According to r2SCAN, Lu2MgNiCd (space group Cmcm) has a cell volume per atom of 21.8 Å³/atom.
According to r2SCAN, TiNi6Si (space group P4/mmm) has a cell volume per atom of 10.9 Å³/atom.
According to optB86b-vdW, TeSeI2 (space group R3m) has a cell volume per atom of 33.2 Å³/atom.
At the r2SCAN+rVV10 level, CaLaTeI3 (space group P2_1/m) shows a cell volume per atom of 38.8 Å³/atom.
According to r2SCAN, Tb2Pd2Pb (space group P4/mbm) has a cell volume per atom of 22.5 Å³/atom. Measurements on it find a volume of 22.15 Å³/atom (diffraction).
According to r2SCAN+rVV10, RbAgCl2 (space group R-3m) has a cell volume per atom of 40.0 Å³/atom.
According to r2SCAN+rVV10, CaCN2 (calcium cyanamide) (space group R-3m) has a cell volume per atom of 14.3 Å³/atom. In experiments on CaCN2 (R-3m), the volume is 14.54 Å³/atom (diffraction).
According to r2SCAN, monoclinic NiCo2Se4 (space group C2/m) has a cell volume per atom of 16.7 Å³/atom.
At the r2SCAN+rVV10 level, RaAgAs (space group P4/nmm) shows a cell volume per atom of 28.6 Å³/atom.
According to r2SCAN, RaBa3O4 (space group I-43m) has a cell volume per atom of 21.8 Å³/atom.
At the r2SCAN level, W3B2 (space group Cmmm) shows a cell volume per atom of 11.5 Å³/atom.
According to PBE, KLa3Sb2 (space group P4/nmm) has a cell volume per atom of 36.2 Å³/atom.
According to r2SCAN+rVV10, CaBe2As2 (space group I4/mmm) has a cell volume per atom of 17.2 Å³/atom.
According to r2SCAN+rVV10, Pa2N2Te (space group P-3m1) has a cell volume per atom of 19.6 Å³/atom.
According to r2SCAN, CuSe2 (space group Pa-3) has a cell volume per atom of 19.2 Å³/atom. Measurements on CuSe2 (Pnnm) find a volume of 19.43 Å³/atom (diffraction).
According to r2SCAN, SrB2S4 (space group R-3) has a cell volume per atom of 22.6 Å³/atom. As measured, it has a volume of 21.93 Å³/atom (diffraction).
At the r2SCAN level, KPbBiF6 (space group P-6) shows a cell volume per atom of 15.1 Å³/atom.
At the r2SCAN level, CaAl4 (space group Imma) shows a cell volume per atom of 19.8 Å³/atom.
According to r2SCAN, BaNiSi (space group Pnma) has a cell volume per atom of 24.6 Å³/atom.
At the r2SCAN level, La2ON (space group R-3m) shows a cell volume per atom of 17.8 Å³/atom.
At the r2SCAN level, CsPb4LaF12 (space group C2) shows a cell volume per atom of 18.1 Å³/atom.
According to r2SCAN, BaTa2O6 (barium metatantalate) (space group Amm2) has a cell volume per atom of 14.7 Å³/atom.
According to r2SCAN+rVV10, LaPd3Se4 (space group Pm-3n) has a cell volume per atom of 21.9 Å³/atom.
According to r2SCAN+rVV10, SrV2O6 (strontium metavanadate) (space group C2/m) has a cell volume per atom of 14.6 Å³/atom. In the lab, SrV2O6 (Pnma) shows a volume of 12.49 Å³/atom (diffraction).